Calculated properties

Within r²SCAN, Pd₃TeSe [R3, rhombohedral] is found to have a DOS near EF (about ±0.4 eV) of 0.366 states/eV per atom, a highest Γ-point phonon frequency of the simulation cell of 204.6 cm-1 and a formation energy referenced to the R32 phases of Pd₃Te₂ and Pd₃Se₂ of -1.751 meV per atom. rhodium aluminide [P4/mmm, tetragonal] was studied in r²SCAN, where its DOS near EF (about ±0.4 eV) equals 0.326 states/eV per atom, its shear modulus (VRH average) equals 106.0 GPa, its Hill Young's modulus EH equals 273.2 GPa, its highest Γ-point phonon frequency of the simulation cell equals 341.0 cm-1, its VRH Poisson's ratio equals 0.289 and its polycrystalline P-wave velocity equals 6.613 km/s. Ti₃NbAl₄ [Pm, monoclinic] was studied in PBEsol, where its DOS near EF (about ±0.4 eV) equals 0.681 states/eV per atom, its shear modulus (VRH average) equals 72.69 GPa, its Hill Young's modulus EH equals 183.6 GPa, its highest Γ-point phonon frequency of the simulation cell equals 362.9 cm-1, its formation energy referenced to the Pnma phases of TiAl and NbAl equals -5.025 meV per atom and its VRH Poisson's ratio equals 0.263. WMnO4 [Cmmm] was studied in MGGAC, where its DOS near EF (about ±0.4 eV) equals 0.331 states/eV per atom and its maximum local spin moment equals 4.015 μ_B. Experiment gives WMnO4 (wolframite, monoclinic P2/c) an ordered moment of 4.5 μB (for Mn, 9 K, neutron diffraction). Within PBEsol, La2NiPd3As4 [C222] is found to have a DOS near EF (about ±0.4 eV) of 0.404 states/eV per atom, a highest Γ-point phonon frequency of the simulation cell of 229.4 cm-1 and a formation energy referenced to the I4/mmm phases of LaNi₂As₂ and LaPd₂As₂ of 14.03 meV per atom. Ti3Ni2Ga [P4/mmm] was studied in SCAN, where its DOS near EF (about ±0.4 eV) equals 0.966 states/eV per atom. Within rev-vdW-DF2, La2W4SiGe3C2 [I4mm] is found to have a DOS near EF (about ±0.4 eV) of 0.452 states/eV per atom. MnRu [Pmma, orthorhombic] was studied in r²SCAN, where its DOS near EF (about ±0.4 eV) equals 1.039 states/eV per atom and its highest Γ-point phonon frequency of the simulation cell equals 281.4 cm-1. Ti₂MoZr₆N₃ [C2/m, monoclinic] was studied in PBEsol, where its DOS near EF (about ±0.4 eV) equals 0.747 states/eV per atom, its shear modulus (VRH average) equals 63.45 GPa, its Hill Young's modulus EH equals 167.3 GPa, its highest Γ-point phonon frequency of the simulation cell equals 704.5 cm-1, its formation energy referenced to the Immm phases of MoZr₂N and TiZr₂N equals -13.14 meV per atom and its VRH Poisson's ratio equals 0.318. Ga₂Se₂Te [C2/m, monoclinic] was studied in BEEF-vdW, where its DOS near EF (about ±0.4 eV) equals 0.522 states/eV per atom. Within r²SCAN, Zn₃Sn₃Sb₅P [Cm, monoclinic] is found to have a DOS near EF (about ±0.4 eV) of 0.076 states/eV per atom and a formation energy referenced to the R3m phases of ZnSnP₂ and ZnSnSb₂ of 1.731 meV per atom. Mg₂InHf₃Ir₆ [Immm, orthorhombic] was studied in BEEF-vdW, where its DOS near EF (about ±0.4 eV) equals 0.286 states/eV per atom. Within rev-vdW-DF2, In6AlN6Sb [R3m] is found to have a DOS near EF (about ±0.4 eV) of 0.143 states/eV per atom. Within r2SCAN+SOC, WS₂O [P6/mmm, hexagonal] is found to have a DOS near EF (about ±0.4 eV) of 0.353 states/eV per atom. Co₂NiAl [P4/mmm, tetragonal] was studied in PBEsol, where its DOS near EF (about ±0.4 eV) equals 1.186 states/eV per atom, its spin polarization near the Fermi level equals -60.96 %, its highest Γ-point phonon frequency of the simulation cell equals 375.6 cm-1 and its maximum local spin moment equals 1.320 μ_B. η-manganese(II) nitride (-2.4% strain along [001], no Poisson relaxation) was studied in r²SCAN, where its DOS near EF (about ±0.4 eV) equals 0.316 states/eV per atom, its highest Γ-point phonon frequency of the simulation cell equals 696.5 cm-1 and its maximum local spin moment equals 3.474 μ_B. Experiment gives unstrained Mn3N2 (I4/mmm) an ordered moment of 3.4 μB (for Mn, 11 K, neutron powder diffraction). Within SOGGA, Hf₂AlSiGe [Cm, monoclinic] is found to have a DOS near EF (about ±0.4 eV) of 0.384 states/eV per atom and a formation energy referenced to the Immm phases of Hf₂AlSi₂ and Hf₂AlGe₂ of 3.963 meV per atom. Within PBEsol, Zr6ScGa2C3 [C2/m] is found to have a DOS near EF (about ±0.4 eV) of 0.792 states/eV per atom, a shear modulus (VRH average) of 41.05 GPa, a Hill Young's modulus EH of 109.9 GPa, a VRH Poisson's ratio of 0.339, a polycrystalline P-wave velocity of 5.179 km/s and a polycrystalline transverse sound velocity of 2.558 km/s. Within rev-vdW-DF2, HfNbTa2Ge2 [Cmcm] is found to have a DOS near EF (about ±0.4 eV) of 0.482 states/eV per atom. magnetite (Fe3O4) [Fd-3m] (at 5 GPa) was studied in HSE06, where its DOS near EF (about ±0.4 eV) equals 0.224 states/eV per atom and its spin polarization near the Fermi level equals -100 %. Within r²SCAN, Mo3PdSe8 [R-3] is found to have a DOS near EF (about ±0.4 eV) of 0.299 states/eV per atom, a spin polarization near the Fermi level of -45.98 % and a maximum local spin moment of 1.631 μ_B. HfNi₂Ga [Immm, orthorhombic] was studied in HSE06, where its DOS near EF (about ±0.4 eV) equals 0.466 states/eV per atom. Zr₆Mn₂FeRh₃ [Cmmm, orthorhombic] was studied in AM05, where its DOS near EF (about ±0.4 eV) equals 0.688 states/eV per atom. TiNbZr4Zn6 [I4/mmm] was studied in HSE06, where its DOS near EF (about ±0.4 eV) equals 0.435 states/eV per atom, its shear modulus (VRH average) equals 45.28 GPa, its Hill Young's modulus EH equals 120.3 GPa, its highest Γ-point phonon frequency of the simulation cell equals 246.6 cm-1, its VRH Poisson's ratio equals 0.329 and its polycrystalline P-wave velocity equals 5.013 km/s. Within rSCAN, ordered PbSe₁.₂₅S₀.₇₅ [Cm, monoclinic] is found to have a DOS near EF (about ±0.4 eV) of 0.511 states/eV per atom. Y₂SbTe [C2/m, monoclinic] was studied in HISS, where its DOS near EF (about ±0.4 eV) equals 0.344 states/eV per atom. NbWRu₆Si₄ [I4/mmm, tetragonal] was studied in HISS, where its DOS near EF (about ±0.4 eV) equals 0.322 states/eV per atom and its highest Γ-point phonon frequency of the simulation cell equals 444.5 cm-1. BaHfP2 [C2/m] was studied in HSEsol+SOC, where its DOS near EF (about ±0.4 eV) equals 0.117 states/eV per atom. Within optB86b-vdW, Sc₂Ti₂SiGe [Imma, orthorhombic] is found to have a DOS near EF (about ±0.4 eV) of 0.909 states/eV per atom and a formation energy referenced to the P4/nmm phases of ScTiSi and ScTiGe of 0.547 meV per atom. MgGa₅O₈ [F4̄3m, cubic] was studied in PBEsol, where its DOS near EF (about ±0.4 eV) equals 0.082 states/eV per atom, its shear modulus (VRH average) equals 65.04 GPa, its Hill Young's modulus EH equals 173.4 GPa, its elastic stiffness constant C11 equals 235.6 GPa, its elastic stiffness constant C12 equals 142.5 GPa and its elastic stiffness constant C44 equals 81.38 GPa. Within HSE06, TaRh [P4/mmm, tetragonal] is found to have a DOS near EF (about ±0.4 eV) of 0.629 states/eV per atom. In₂Al₄N₃As₃ [P3m1, trigonal] was studied in PBEsol, where its DOS near EF (about ±0.4 eV) equals 0.076 states/eV per atom, its shear modulus (VRH average) equals 37.06 GPa, its Hill Young's modulus EH equals 98.42 GPa, its elastic stiffness constant C11 equals 142.8 GPa, its elastic stiffness constant C12 equals 69.87 GPa and its elastic stiffness constant C13 equals 62.42 GPa.